r2SCAN meta-GGA predicts that NiCu4O5 (space group C2/m, monoclinic) has a computed band-gap energy of 0.28 eV.
DFT (PBE) gives NbAgS2 (space group P63/mmc, hexagonal) a ρ of 5.70 g/cc, an energy relative to competing phases of -20 meV/atom, a cohesive energy (E_coh) of 4.73 eV per atom and a N(EF) of 0.14 per eV per atom.
r2SCAN meta-GGA predicts that KOsO3 (space group P63/mmc) has a largest local moment of 0.87 μ_B, a μ0M of 0.00 T and an energetic preference for ferromagnetism over the lowest-lying alternative ordering of -121 meV per magnetic atom.
r2SCAN meta-GGA gives Na2PdCl5 (space group P-1) (no spin) a ρ of 2.78 g/cc and a cohesive energy (E_coh) of 2.93 eV per atom.
r2SCAN+U predicts that MnIn2O4 (space group Fd-3m) has an enthalpy of formation of -1.95 eV per atom.
r2SCAN+rVV10 gives TlSbTeSe (space group Cm, monoclinic) an enthalpy of formation of -0.30 eV per atom.
HSE06 hybrid DFT predicts that Pd3Th3As4 (space group I-43d, cubic) has a computed band-gap energy of 1.44 eV.
r2SCAN meta-GGA predicts that PaRuSbAs (space group P4/nmm) has an enthalpy of formation of -0.73 eV per atom.
r2SCAN+rVV10 gives TiCl3 (space group P-62c, hexagonal) a largest local moment of 0.56 μ_B, a μ0M of 0.00 T and an energetic preference for ferromagnetism over the lowest-lying alternative ordering of -22 meV per magnetic atom.
HSEsol predicts that AgGaSi2P4 (space group I-4) has a magnetization M of 0.00 μB/atom.
HSE06 hybrid DFT gives TiAg2K2S4 (space group C222, orthorhombic) a computed min. direct gap of 2.85 eV.
HSEsol gives ScKCl3 (space group P63/mmc, hexagonal) a largest local moment of 0.35 μ_B and a μ0M of 0.00 T.
r2SCAN+rVV10 gives CrMgAs (space group P4/nmm, tetragonal) a computed band-gap energy of 0.00 eV.
diffusion Monte Carlo on cohesion (with LDA's fixed nodes) predicts that cubic Be3N2 has a diffusion Monte Carlo cohesive energy of 5.18 eV per atom.
DFT (PBEsol) predicts that MgNi2Sb (space group Fm-3m) (compare: mixture) has a PBEsol equilibrium volume of 14.14 Å³ per atom and an E_f (PBEsol) of -0.252 eV per atom. As measured, MgNi2Sb (Fm-3m) has a volume of 13.84 Å³/atom (diffraction).
HSE06 hybrid DFT gives Ba3IrBr3 (space group Pm-3m) a computed min. direct gap of 1.59 eV.
DFT (PBE) gives LiCrS2 (space group I41/amd) an average volume per atom of 15.8 Å³ per atom. When LiCrS2 (P-3m1) is measured, the volume is 15.57 Å³/atom (diffraction).
DFT (PBE) gives SnMnLi2S4 (space group Pc, monoclinic) an average volume per atom of 22.4 Å³ per atom.
r2SCAN+D4 gives LiOH·H2O (space group Cmc21) an average volume per atom of 7.4 Å³ per atom. In the lab, LiH3O2 (C2/m) shows a volume of 7.59 Å³/atom (diffraction).
r2SCAN meta-GGA predicts that Pt5Pd2Gd2 (space group C2/m, monoclinic) has an enthalpy of formation of -0.87 eV per atom.
r2SCAN meta-GGA predicts that CaCu5-type Ni5La has a magnetization M of 0.30 μB/atom.
DFT (PBE) predicts that FeMn4Ge3 (space group P-31m, trigonal) has an enthalpy of formation of -0.08 eV per atom.
r2SCAN meta-GGA gives AgLi3S2 (space group P42/mcm, tetragonal) a magnetization M of 0.00 μB/atom.
HSE06 hybrid DFT gives KLiSe (space group Pnma) a computed min. direct gap of 3.36 eV, a ρ of 2.61 g/cc and an energy relative to competing phases of 39 meV/atom.
scattering in proportion to the density of states in r2SCAN with spin-orbit coupling predicts that CuK2Sb (space group Cmcm, orthorhombic) (temperature: 300, doping: 18) has a thermopower at 300 K for electron doping of 10¹⁸ cm⁻³ (scattering rate ∝ DOS) of -355 μV/K and a p-type Seebeck coefficient S at 10¹⁸ cm⁻³ and 300 K (DOS-proportional scattering) of 492 μV/K.
DFT (PBE) gives CuTiSi (space group P4/nmm, tetragonal) a ρ of 5.52 g/cc, a cohesive energy (E_coh) of 4.99 eV per atom and a N(EF) of 0.46 per eV per atom.
r2SCAN meta-GGA predicts that NaCa2CmTe4 (space group I4/mmm, tetragonal) has a ρ of 5.52 g/cc, an energy relative to competing phases of 16 meV/atom and a cohesive energy (E_coh) of 3.96 eV per atom.
r2SCAN meta-GGA predicts that Sn2NaRbO3 (space group R32, rhombohedral) has an average volume per atom of 20.8 Å³ per atom.
DFT (PBE) gives perovskite MnNaF3 a ρ of 3.40 g/cc, an energy relative to competing phases of -12 meV/atom and a cohesive energy (E_coh) of 4.20 eV per atom. Experimentally, MnNaF3 (Pnma) has a density of 3.48 g/cm³.
DFT (PBEsol) gives Cr2Li5H13 (space group C2/m, monoclinic) an average volume per atom of 7.4 Å³ per atom.
r2SCAN meta-GGA predicts that β-BeO has an enthalpy of formation of -2.96 eV per atom. In experiments on BeO (P63mc), the formation enthalpy is -143.1 kcal/mol (298 K).
r2SCAN+rVV10 predicts that Cs3Ag4C16Cl7 (space group Pm) has a rigidity modulus of 36 GPa and a Young's modulus E of 90 GPa.